Ga₂InAlP₄ [P3m1, trigonal], P3m1-type order, 30% pairs of dissimilar atoms by LDA (remark: doubtful: it includes the strain energy of another functional's geometry) → energy relative to the P3m1 ordering with 40% unlike pairs -1.412 meV/atom
Zr2SiGeO8 [Cm] by GLLB-SC (remark: doubtful) → CBM effective mass 0.89 m₀
GeSi₇ [R3m, rhombohedral], (0001) biaxial strain, ε = -1.5% by GFN1-xTB (tight binding) → calculated direct band gap 1.013 eV
B2 MnPd [Pm3̄m, cubic] by PBE (remark: not the ground state; doubtful) → Fermi velocity averaged over the Fermi surface 5.097 10⁵ m/s
Ga2NP [P3m1] by PBEsol → E_form -0.23 eV per atom
TaVO₅ [P2/m, monoclinic], under 5 GPa pressure by MACE-MPA-0 (machine-learned potential) → mean atomic volume 12.5 Å³ per atom [experimental value: TaVO5 (Pnma) at ambient pressure: volume = 16.19 Å³/atom (diffraction)]
SnSiGe2 [P3m1], +2% biaxial strain in the (0001) plane by LDA → lattice parameter along the a axis 4.146 angstrom, lattice parameter c 6.703 angstrom, D_calc 4.861 g/cm³, average nearest-neighbor distance ⟨d_NN⟩ 2.494 angstrom, shortest center-to-vertex distance in the Si coordination polyhedron 2.496 angstrom, maximum distance from Si to its first-shell neighbors 2.588 angstrom
Mg₂Zn₃O₅ [R3m, rhombohedral], (101̄0) biaxial strain, ε = -1% by PBEsol → mean atomic volume 11.7 Å³ per atom
Mn₃GaN [Pm3̄m, cubic] by PBEsol → B_0 262 GPa
HgZnSSe [P3m1, trigonal], (101̄0) biaxial strain, ε = -1.2% by PBEsol → E_strain 1.986 meV/atom, mean in-plane normal stress in the tension-positive convention -1.094 GPa
Mg2Cu [Fddd], -2% uniaxial strain along [010] by PBEsol → electronic density of states near the Fermi level (within about 0.4 eV) 0.323 states/eV per atom, E_strain 2.005 meV/atom, applied uniaxial stress (σ > 0 for tension) -1.818 GPa
Ta5NbN6 [Cm] by PET-OMat-S (machine-learned potential) → isotropic shear modulus μ (Hill approximation) 179.7 GPa, E_VRH 451.3 GPa, Voigt-Reuss-Hill Poisson ratio ν_VRH 0.255, polycrystalline longitudinal sound velocity 6.511 km/s, transverse sound velocity v_t of the polycrystalline aggregate 3.732 km/s, elastic Debye temperature θ_D 545.2 K
Bi₂TiAlO₆ [I4/m, tetragonal], under 12 GPa pressure by LDA → lattice parameter along the a axis 5.232 angstrom, lattice parameter c 7.705 angstrom, D_calc 9.273 g/cm³, average nearest-neighbor distance ⟨d_NN⟩ 1.981 angstrom, shortest center-to-vertex distance in the Ti coordination polyhedron 1.927 angstrom, maximum distance from Ti to its first-shell neighbors 1.963 angstrom
Ba₂NF [P3̄m1, trigonal], (0001) biaxial strain, ε = +3% by PBE → lattice parameter along the a axis 4.034 angstrom, lattice parameter c 6.890 angstrom, D_calc 5.262 g/cm³, average nearest-neighbor distance ⟨d_NN⟩ 2.843 angstrom, shortest center-to-vertex distance in the F coordination polyhedron 3.017 angstrom, maximum distance from F to its first-shell neighbors 3.017 angstrom
ZrGeO4 [Cmmm] by HSE06@PBE → calculated energy band gap 3.23 eV
GaB₅N₄P₂ [Cm, monoclinic] by GFN1-xTB (tight binding) (remark: doubtful: the gap is so narrow that the bands may be crossed or inverted) → calculated direct band gap 0.440 eV
Pb2ZrTiO6 [R3m] by r²SCAN → D_calc 7.970 g/cm³, average nearest-neighbor distance ⟨d_NN⟩ 2.061 angstrom, lattice parameter along the a axis 5.737 angstrom, lattice parameter c 14.24 angstrom, ⟨d⟩ from the Zr site to its 6 NNs 2.110 angstrom
Bi₂Te₂Se, nanosheet, in-plane ε_xx = ε_yy = +2.4% by PBEsol → IP 5.60 eV
InHF₂ [P4/mmm, tetragonal], (001) biaxial strain, ε = -2.4% by PBEsol+D3(BJ) → calculated direct band gap 2.501 eV
Fe₄CoPt₂Ni [Cm, monoclinic], (001) biaxial strain, ε = -0.75% by optB88-vdW → electronic density of states near the Fermi level (within about 0.2 eV) 0.881 states/eV per atom, spin polarization near the Fermi level -31.42 %, highest spin moment of any atom 2.688 Bohr magnetons
cubic SrSnO₃, -2% [111] uniaxial strain by PBEsol → mean atomic volume 13.3 Å³ per atom [experimental value: unstrained SrSnO3 (Pnma): volume = 13.13 Å³/atom (diffraction)]
Hf₃ZrO₈ [I4̄2m, tetragonal], +2% biaxial strain in (001), no Poisson relaxation by PBE → CBM effective mass 0.85 m₀
SiSe₂ [P4₂/mnm, tetragonal] by LDA → D_calc 5.037 g/cm³, average nearest-neighbor distance ⟨d_NN⟩ 2.403 angstrom, lattice parameter along the a axis 5.855 angstrom, lattice parameter c 3.578 angstrom, ⟨d⟩ from the Se site to its 3 NNs 2.447 angstrom [experimental value: SiSe2 (Ibam): density = 3.65 g/cm³]
AlBNP [P6̄m2, hexagonal] by rVV10 → mean atomic volume 16.2 Å³ per atom